First-principles data

Sn2Si3Ge5 (I-4m2, No. 119) by DFT (PBEsol) -> enthalpy of formation 0.1 eV per atom
TaWN2 (Imm2, No. 44) by DFT (PBEsol) -> cell volume per atom 10 Å³ per atom
NiAs-type chromium antimonide, under an applied pressure of 10 GPa by DFT-LDA -> near-Fermi-level density of states (DOS, window half-width ≈ 0.2 eV) 0.738 states/eV per atom, spin polarisation near the Fermi level 23.30 %, highest spin moment of any atom 2.061 Bohr magnetons; vs measured: CrSb (NiAs type, P63/mmc) at ambient pressure: ordered moment 2.8 μB (for Cr, neutron diffraction)
Ca2ZrTiO6 (P4/mmm, No. 123) by SevenNet-0 (machine-learned potential) -> cell volume per atom 13 Å³ per atom
Sb2SeTe2, sheet, biaxially strained in plane by +0.5% by DFT (PBE) (remark: doubtful) -> ionization potential (IP) 5.0 eV
Ga2AlBN4 (P-6m2) by MACE-MPA-0 (machine-learned potential) (remark: doubtful: it includes the strain energy of another functional's geometry) -> enthalpy of formation -0.1 eV per atom
Sr2H3I (P-3m1, No. 164), uniaxial strain ∥ [1-100]: +1% by DFT (PBE) -> mh* (harmonic average over directions) 0.334 m0, ΔE vs. the undeformed cell 0.261 meV atom⁻¹, uniaxial normal stress (compression negative) 0.459 GPa
ScGaN2 (P3m1), +2% biaxial strain in the (11-20) plane by DFT (PBE) -> unit-cell parameter a 3.429 Å, c-axis length 5.419 Å, density ρ 4.373 g/cm^3, mean nearest-neighbor separation 2.020 Å, d_min(N–first shell) 1.986 Å, longest N bond length in the first coordination shell 2.175 Å
Ga2NAs (R3m, No. 160) by DFT (PBE) -> near-Fermi-level density of states (DOS, window half-width ≈ 0.2 eV) 0.137 states/eV per atom
CdI2, sheet, +3% biaxial strain in its plane by DFT (PBEsol) -> me* 0.48 m0
Ba3SrZr2O8 (Amm2, No. 38), uniaxial strain ∥ [001]: -1.5% by GLLB-SC (remark: doubtful) -> me* 0.63 m0
Zr3SiO8 (R-3m) by DFT (PBEsol) -> calculated direct band gap 3.323 eV
TiTaNbAl9 (Fmm2, No. 42) by r2SCAN meta-GGA -> near-Fermi-level density of states (DOS, window half-width ≈ 0.4 eV) 0.257 states/eV per atom
CdZnS2 (Pm, No. 6), ε_biax = +1.5% in the (001) plane, all other strains zero by PBE+D3(BJ) -> mh* (harmonic average over directions) 0.355 m0
InFeO3 (Pm-3m, No. 221) by HSEsol -> calculated E_gap 0.0 eV
Li2TaAsO6 (R-3, No. 148) by DFT (PBEsol) -> density ρ 6.361 g/cm^3, mean nearest-neighbor separation 1.873 Å, unit-cell parameter a 5.003 Å, c-axis length 13.21 Å, mean distance d_avg of the 6 nearest atoms from the As site 1.834 Å
delafossite copper indium oxide (R-3m, No. 166), ε_biax = +2.25% in the (0001) plane, all other strains zero by PET-OMAD-S (machine-learned potential) (remark: without LO-TO splitting) -> top zone-centre optical mode 620 cm⁻¹; vs measured: unstrained CuInO2 (3-layer polytype, R-3m): highest zone-centre phonon 678 cm⁻¹ (powder, Raman)
In2GaAlO6 (R3, No. 146) by MACE-MPA-0 (machine-learned potential) -> Hill-averaged shear modulus GH 81.32 GPa, Young's modulus E in the Hill approximation 210.1 GPa, stiffness matrix element C11 320.3 GPa, stiffness matrix element C12 146.0 GPa, stiffness matrix element C13 91.98 GPa, stiffness matrix element C33 241.4 GPa
Mg2Zn2OF6 (Pmmn, No. 59) by DFT (PBEsol) -> density ρ 4.390 g/cm^3, mean nearest-neighbor separation 1.976 Å, unit-cell parameter a 6.623 Å, length of lattice vector b 7.094 Å, c-axis length 4.981 Å, mean distance d_avg of the 7 nearest atoms from the Zn site 2.168 Å
Mg6LuHf (P-6m2, No. 187) by PET-OMAD-S (machine-learned potential) -> stiffness matrix element C44 24.78 GPa
Ca2In2O5 (Ima2, No. 46) by HSE06 hybrid DFT -> calculated E_gap 2.4 eV
Mg3Zn5O8 (Imm2), +1.5% biaxial strain in the (010) plane by DFT (PBE) -> me* 0.25 m0
HfZrS4 (P-3m1, No. 164) by PBE+D3(BJ) -> cell volume per atom 22 Å³ per atom
GeSi2 (Cm, No. 8), uniaxial strain ∥ [100]: -1% by HSE06@PBE -> calculated direct band gap 0.992 eV
HfZrSe4, sheet by DFT (PBE) -> conduction band minimum below the vacuum level 5.2 eV
WTi3O8 (Cm, No. 8), biaxial ε∥ = -0.8%, (001) plane by DFT-LDA -> cell volume per atom 11 Å³ per atom
SnGe4SiN8 (Pm) by DFT (PBEsol) -> calculated E_gap 1.9 eV
Ba2HfZrO6 (P4/mmm, No. 123) by DFT (PBEsol) -> stiffness matrix element C33 338.1 GPa, stiffness matrix element C44 89.80 GPa, ν (Hill average) 0.245, longitudinal sound speed in the polycrystalline material 6.452 km s⁻¹, transverse elastic wave velocity in the polycrystal 3.748 km s⁻¹, elastic Debye temperature θD 508.4 K
beta-mercurous molybdate, uniaxial strain ∥ [001]: +0.8% by rev-vdW-DF2 -> mh* (harmonic average over directions) 0.815 m0
CsCl-type MgSc, using the MgLu cell parameters by PET-OMAD-S (machine-learned potential) (remark: without LO-TO splitting) -> top zone-centre optical mode 230 cm⁻¹
MgPb2Se2Te (Imm2) by MACE-MPA-0 (machine-learned potential) (remark: without LO-TO splitting) -> top zone-centre optical mode 201 cm⁻¹
Zr10AlGaSn6 (P-31m, No. 162) by r2SCAN meta-GGA -> near-Fermi-level density of states (DOS, window half-width ≈ 0.4 eV) 0.571 states/eV per atom